Ge$_3$Si$_5$ (space group #156), neutral interstitial germanium, in the silicon-rich limit, using a cell of 32 atoms; DFT (LDA); energy of formation: 2.96 eV
TiWAl$_6$ (space group #12), tin-on-aluminum substitution (next to 8 Al, 1 Ti and 3 W), on 1 of 18 sublattice sites; PET-OMat-S (machine-learned potential); substitution energy: 1.37 eV
PtNiSi$_2$ (space group #31), (100)-oriented surface, film thickness 7.0 Å; DFT (PBEsol); E$_{vac}$ − E$_F$: 4.80 eV
Cd$_2$AsI (space group #160), (11-20)-oriented surface, film thickness 4.5 Å; DFT (PBE) (remark: doubtful: it includes the strain energy of another functional's geometry); γ$_{surf}$: 0.19 J/m^2
ZrSnS$_4$ (space group #10), isolated sheet, 1 ML; r²SCAN+rVV10; energy of cleavage: 0.27 J/m^2
hcp metallic silver (space group #194); DFT (PBE); cell volume per atom: 17.9 Å3/atom; vs expt.: volume 17.81 Å³/atom (diffraction)
CdZnSe2 (space group Cm), (010) surface, 6.2 Å film; DFT (PBE); IP: 5.78 eV
NiSi (space group Pmmn), (010) surface, 11.4 Å film; DFT (PBEsol); average nearest-neighbor distance: 2.310 Å; separation of the film's two opposite outermost atomic planes: 9.788 Å; shortest interatomic distance d$_{min}$: 2.258 Å
Zn$_5$S$_2$Se$_3$ (space group #119), (100)-oriented surface, film thickness 8.0 Å; DFT (PBE); average nearest-neighbor distance: 2.359 Å; separation of the film's two opposite outermost atomic planes: 6.548 Å; shortest interatomic distance d$_{min}$: 2.299 Å
strontium hydride fluoride (SrHF) (space group #216); PBE+D3(BJ); energy relative to the composition-weighted average of SrF$_2$ and SrH$_2$ in their Fm-3m forms: 4.300 meV per atom
Au$_3$Cu (space group #123), (110)-oriented surface, film thickness 6.1 Å; rev-vdW-DF2; DOS near E$_F$ (about ±0.2 eV): 0.362 states/eV per atom
wurtzite BeO (space group P63mc), (11-20) surface, 10.8 Å film; Tersoff (force field); γ$_{surf}$: 0.87 J/m^2
Y2TiNiO6 (space group P21/c); RPBE (remark: doubtful); electron effective mass: 1.31 m₀
AlSb (space group F-43m), neutral Al vacancy, 32-atom cell; PBE+D3(BJ) (remark: doubtful: the moment doesn't fit the electron count, so bands are partly filled on this k-mesh); calculated largest spacing between adjacent energy levels near the Fermi level: 0.977 eV; calculated HOMO-LUMO energy gap ΔE$_{HL}$: 0.000 eV; vs expt.: undoped AlSb (sphalerite, F-43m): band gap 1.58 eV (300 K, indirect)
gallium monosulfide (GaS) (space group #166), isolated sheet, 2-layer; DFT (LDA); IP: 5.96 eV; vs expt.: GaS (P63/mmc): ionisation energy 6.5 eV
SrZnAlSi$_2$ (space group #156); DFT (PBE); bulk modulus B: 55 GPa
TaIrCo$_2$ (space group #123), palladium-on-iridium substitution, on 1 of 8 sublattice sites; DFT (PBE); DOS near E$_F$ (about ±0.4 eV): 0.883 states/eV per atom
WMoSe4 (space group C2/m), sheet, 1 layer; r²SCAN+D3(BJ); IP: 5.43 eV
TiTaNbC$_3$ (space group #156); PBE+rVV10L; DOS near E$_F$ (about ±0.4 eV): 0.325 states/eV per atom
Ga$_2$Al$_4$As$_3$Sb$_3$ (space group #6); PBE+D3(BJ); directional harmonic mean hole mass ⟨1/m$_h$*⟩⁻¹: 0.134 m₀
Ga$_2$AlAsSb$_2$ (space group #44), (010)-oriented surface, film thickness 4.2 Å; DFT (PBEsol); average nearest-neighbor distance: 2.520 Å; separation of the film's two opposite outermost atomic planes: 2.867 Å; shortest interatomic distance d$_{min}$: 2.404 Å
La$_2$CoNi (space group #160), (11-20)-oriented surface, film thickness 8.1 Å; DFT (PBEsol) (remark: doubtful: the cell's symmetry or starting geometry may have kept it from a lower structure); E$_{vac}$ − E$_F$: 2.23 eV
MgTe, (001) film, about 12 Å thick, with Se for the outermost Te; DFT (PBEsol); CBM depth below vacuum: 3.86 eV
ScAlO3 (space group R-3), (11-20) surface, 7.6 Å film; DFT (PBE); CBM depth below vacuum: 2.92 eV
Sc$_2$InN$_3$ (space group #164), neutral lithium interstitial, 48-atom host supercell, chemical potentials taken from the elemental phases; DFT (r2SCAN); energy of formation: 2.61 eV
HfNbCP (space group #123); DFT (PBEsol); a-axis length: 3.413 Å; unit cell dimension c: 4.859 Å; density ρ: 9.224 g/cm^3; average nearest-neighbor distance: 2.413 Å; P–neighbour distance averaged over the 6 closest atoms: 2.419 Å
GaInO$_3$ (space group #148), (0001)-oriented surface, film thickness 14.1 Å; PBE0@PBE; calculated E$_g$^dir: 4.065 eV; vs expt.: bulk GaInO3 (β-Ga2O3 type, C2/m): band gap 3.3 eV (approximate)
indium(II) sulfide (InS) (space group #194), isolated sheet, 1 ML; HSEsol; IP: 7.02 eV
molybdenum(IV) selenide (MoSe$_2$), neutral antisite selenium on the molybdenum sublattice in a sheet, periodic cell with 36 atoms; optB88-vdW; calculated largest spacing between adjacent energy levels near the Fermi level: 0.481 eV; calculated HOMO-LUMO energy gap ΔE$_{HL}$: 0.313 eV
palladium (Pd), (001)-oriented film, with a thickness of about 14 Å; DFT (PBE); E$_{vac}$ − E$_F$: 5.11 eV
Y$_2$Te$_5$ (space group #11), phosphorus-on-tellurium substitution (site 4 of 5), on 1 of 20 sublattice sites; PBE+D3(BJ); a-axis length: 4.293 Å; b-axis lattice constant: 4.294 Å; unit cell dimension c: 21.53 Å; average distance from the impurity site to the 5 nearest atoms: 3.080 Å; lattice volume change on a per-atom basis: -1.458 %
GaAl$_5$N$_6$ (space group #8), neutral nitrogen monovacancy (site 3 of 6), periodic cell with 36 atoms; DFT (PBE); mean outward NN displacement Δr around the defect: -0.018 Å; displacement d$_{max}$ of the most displaced host atom: 0.061 Å